First-principles data

[DFT-PBE] PbSnSSe (space group R3m, No. 160): lattice constant a = 4.258 Å, lattice constant c = 20.99 Å
[DFT-PBEsol] FeNiB2 (space group Amm2): lattice constant a = 2.990 Å, lattice constant b = 2.855 Å, lattice constant c = 7.272 Å, density = 7.283 g/cm³, mean distance to the nearest neighbour = 1.951 Å, shortest distance between two atoms = 1.823 Å
[DFT-PBE] Ge2Si2C (space group Cm, No. 8), point defect Sb(Ge) (next to 4 Ge), site fraction 1/12: lattice constant a = 6.364 Å, lattice constant b = 3.668 Å, lattice constant c = 15.50 Å, mean distance from the doped site to its 4 nearest neighbours = 2.579 Å, change in volume per atom = 1.821 %
[DFT-r2SCAN] MgZnSe2 (space group P3m1), Cl substituting for Se (next to 1 Mg and 3 Zn), 1 in 18: lattice constant a = 4.144 Å, lattice constant c = 6.697 Å, mean distance from the doped site to its 4 nearest neighbours = 2.697 Å, change in volume per atom = 1.549 %
[DFT-PBE] disilicon dinitride oxide (space group Cmc2_1, No. 36), point defect Bi(Si), 12.5% Bi substitution: lattice constant a = 9.330 Å, lattice constant b = 5.599 Å, lattice constant c = 4.990 Å, mean distance from the doped site to its 4 nearest neighbours = 2.173 Å, change in volume per atom = 5.974 %
[PBE+D3(BJ)] niobium tetrachloride (space group C2/m, No. 12): lattice constant a = 11.66 Å, lattice constant b = 6.787 Å, lattice constant c = 8.158 Å, density = 3.240 g/cm³, mean distance to the nearest neighbour = 2.375 Å, β of the conventional cell = 131.8 °; vs experiment: b = 6.838 Å (powder X-ray diffraction, on the paper's own axes), density = 3.23 g/cm³
[DFT-r2SCAN] SnSi3C2Ge2 (space group P3m1, No. 156): lattice constant a = 3.607 Å, lattice constant c = 12.04 Å
[DFT-PBE] NaMgAs (space group P4/nmm, No. 129), point defect Se(As), site fraction 1/8: lattice constant a = 4.436 Å, lattice constant c = 7.242 Å, mean distance from the doped site to its 9 nearest neighbours = 3.091 Å, change in volume per atom = 1.489 %
[DFT-PBE] Te, (001) film, about 10 Å thick: lattice constant a = 4.527 Å, lattice constant b = 4.527 Å, mean distance to the nearest neighbour = 3.052 Å, height between the outermost atoms = 6.103 Å
[DFT-PBEsol] Ni3Fe (space group I4/mmm, No. 139), point defect Cu(Fe), 12.5% Cu substitution: lattice constant a = 3.488 Å, lattice constant c = 6.963 Å, mean distance from the doped site to its 12 nearest neighbours = 2.478 Å, change in volume per atom = 0.035 %
[DFT-PBEsol] Cd2PI (space group R3m): lattice constant a = 4.350 Å, lattice constant c = 22.66 Å, density = 5.134 g/cm³, mean distance to the nearest neighbour = 2.590 Å, shortest distance between two atoms = 2.441 Å
[DFT-r2SCAN] HfTaNbC3 (space group P3m1, No. 156), vanadium substitutional on Ta, site fraction 1/4: lattice constant a = 3.188 Å, lattice constant c = 7.786 Å, mean distance from the doped site to its 6 nearest neighbours = 2.208 Å, change in volume per atom = -1.300 %
[DFT-PBE] ZrMoN2 (space group P-6m2, No. 187): lattice constant a = 3.658 Å, lattice constant c = 4.462 Å
[DFT-PBE] Ta2VC3 (space group Immm, No. 71): lattice constant a = 3.109 Å, lattice constant b = 4.401 Å, lattice constant c = 9.303 Å, density = 11.71 g/cm³, mean distance to the nearest neighbour = 2.177 Å, shortest distance between two atoms = 2.169 Å
[DFT-PBEsol] AlSb (space group P1): lattice constant a = 3.901 Å, lattice constant b = 5.816 Å, lattice constant c = 10.44 Å
[DFT-PBE] ScIn2GaO6 (space group R3, No. 146), point defect Hf(Sc), site fraction 1/4: lattice constant a = 5.437 Å, lattice constant c = 14.42 Å, mean distance from the doped site to its 6 nearest neighbours = 2.115 Å, change in volume per atom = 1.439 %
[DFT-PBE] Ga4AlAs4Sb (space group Imm2): lattice constant a = 4.136 Å, lattice constant b = 4.137 Å, lattice constant c = 29.09 Å, density = 4.853 g/cm³, mean distance to the nearest neighbour = 2.516 Å, shortest distance between two atoms = 2.495 Å
[DFT-PBEsol] Heusler TiRu2Al, vanadium substitutional on Ti, site fraction 1/8: lattice constant a = 6.016 Å, mean distance from the doped site to its 8 nearest neighbours = 2.573 Å, change in volume per atom = -0.506 %
[rVV10] Ta2Sn2S6TeSe (space group P3m1, No. 156): lattice constant a = 3.635 Å, lattice constant c = 24.51 Å, density = 5.910 g/cm³, mean distance to the nearest neighbour = 2.597 Å, mean distance from Ta to its 3 nearest neighbours = 2.520 Å
[DFT-r2SCAN] Ga3Al3As2Sb4 (space group P1, No. 1), point defect Si(Sb) (site 2 of 4), site fraction 1/8: lattice constant a = 4.153 Å, lattice constant b = 6.946 Å, lattice constant c = 11.13 Å, mean distance from the doped site to its 4 nearest neighbours = 2.431 Å, change in volume per atom = -2.327 %
[DFT-PBE] 6H-SiC (space group P63mc): lattice constant a = 3.094 Å, lattice constant c = 15.18 Å; vs experiment: a = 3.08, c = 15.1 Å (α, 298 K)
[DFT-r2SCAN] ThCr2Si2-type BaPd2As2: lattice constant a = 4.493 Å, lattice constant c = 10.59 Å; vs experiment: a = 4.486, c = 10.315 Å (high-temperature form, ThCr2Si2 type)
[DFT-PBEsol] Zn2SeTe (space group P3m1, No. 156), point defect I(Te), site fraction 1/9: lattice constant a = 4.161 Å, lattice constant c = 6.797 Å, mean distance from the doped site to its 4 nearest neighbours = 2.809 Å, change in volume per atom = 1.480 %
[PBE+D3(BJ)] ZrWS4 (space group P-6m2, No. 187), point defect In(Zr), site fraction 1/4: lattice constant a = 3.320 Å, lattice constant c = 12.12 Å, mean distance from the doped site to its 6 nearest neighbours = 2.603 Å, change in volume per atom = -0.298 %
[r2SCAN+D3(BJ)] Mo2SSe3 (space group P3m1, No. 156), point defect P(S), site fraction 1/4: lattice constant a = 3.283 Å, lattice constant c = 12.63 Å, mean distance from the doped site to its 3 nearest neighbours = 2.407 Å, change in volume per atom = -0.757 %
[DFT-PBE] YGa4AlN6 (space group P3m1, No. 156): lattice constant a = 3.284 Å, lattice constant c = 16.15 Å
[DFT-PBEsol] MgCdHgS3 (space group P3m1, No. 156): lattice constant a = 4.106 Å, lattice constant c = 9.977 Å
[DFT-PBEsol] Ba2TiTaO6 (space group P4/mmm, No. 123): lattice constant a = 4.039 Å, lattice constant c = 8.088 Å
[DFT-PBE] MgZn3O4 (space group Pmm2, No. 25): lattice constant a = 3.276 Å, lattice constant b = 6.535 Å, lattice constant c = 4.606 Å
[DFT-PBEsol] RuPtO4 (space group Cmmm, No. 65), point defect F(O) (next to 1 Pt and 2 Ru), site fraction 1/16: lattice constant a = 6.355 Å, lattice constant b = 6.421 Å, lattice constant c = 3.150 Å, mean distance from the doped site to its 3 nearest neighbours = 2.086 Å, change in volume per atom = 1.238 %
[DFT-r2SCAN] ZrTiSn2 (space group Pmn2_1, No. 31): lattice constant a = 4.236 Å, lattice constant b = 7.266 Å, lattice constant c = 5.617 Å
[r2SCAN+D3(BJ)] Hf3S5Se (space group P3m1, No. 156), point defect P(S) (site 1 of 5), site fraction 1/20: lattice constant a = 3.629 Å, lattice constant c = 17.85 Å, mean distance from the doped site to its 3 nearest neighbours = 2.523 Å, change in volume per atom = -0.170 %